Calculated properties

We ran r2SCAN meta-GGA on KHgCO3F in #187 and found that its formation energy from the elements is -1.59 eV atom⁻¹.
We ran WC on orthorhombic tridymite (SiO2) in C2221 and found that its formation energy from the elements is -2.80 eV atom⁻¹. In experiments on SiO2 (α-tridymite), the formation enthalpy is -909.06 kJ/mol (298 K).
We ran r2SCAN+rVV10 on CdTe in #156 (remark: doubtful: it includes the strain energy of another functional's geometry) and found that its formation energy from the elements is -0.19 eV atom⁻¹. In experiments on CdTe (F-43m), the formation enthalpy is -102 kJ/mol (298 K).
We ran DFT (PBE) on Nb2GaC MAX phase in P63/mmc and found that its formation energy from the elements is -0.61 eV atom⁻¹.
When Ga5PAs3Sb in Cm is calculated with r2SCAN meta-GGA, the formation energy from the elements is -0.40 eV atom⁻¹.
We ran PBE+D3(BJ) on Hf2ZrSSe5 in P3m1 and found that its formation energy from the elements is -1.39 eV atom⁻¹.
We ran DFT (PBE) on YScGaN3 in #107 (remark: doubtful: it includes the strain energy of another functional's geometry) and found that its formation energy from the elements is -1.08 eV atom⁻¹.
We ran SevenNet-l3i5 (machine-learned potential) on MnPt2Ni9 in #164 and found that its formation energy from the elements is -0.06 eV atom⁻¹.
We ran r2SCAN meta-GGA on a free-standing 2D crystal of WReS4 (remark: doubtful: it includes the strain energy of another functional's geometry) and found that its formation energy from the elements is -0.60 eV atom⁻¹.
We ran optB88-vdW on CSi11 in #146 (remark: doubtful: it includes the strain energy of another functional's geometry) and found that its formation energy from the elements is 0.11 eV atom⁻¹.
We ran DFT (PBEsol) on trirutile MgSb2O6 and found that its formation energy from the elements is -1.88 eV atom⁻¹. Experiment gives it a formation enthalpy of -1743 kJ/mol (bystromite (tetragonal), powder, 298.15 K, high-temperature oxide melt solution calorimetry).
When Mg5SSe4 in #160 is calculated with DFT-LDA, the formation energy from the elements is -1.22 eV atom⁻¹.
We ran DFT (PBE) on Mg4SnSiO8 in #216 and found that its formation energy from the elements is -2.49 eV atom⁻¹.
When MoCo3Ge4 in #146 is calculated with DFT (PBE) (remark: doubtful: it includes the strain energy of another functional's geometry), the formation energy from the elements is 0.03 eV atom⁻¹.
We ran MACE-MPA-0+D3(BJ) (machine-learned potential) on Pb2HfTiO6 in #123 and found that its formation energy from the elements is -2.62 eV atom⁻¹.
We ran DFT (PBEsol) on Y2OTe2 in #187 (remark: doubtful: it includes the strain energy of another functional's geometry) and found that its formation energy from the elements is -1.90 eV atom⁻¹.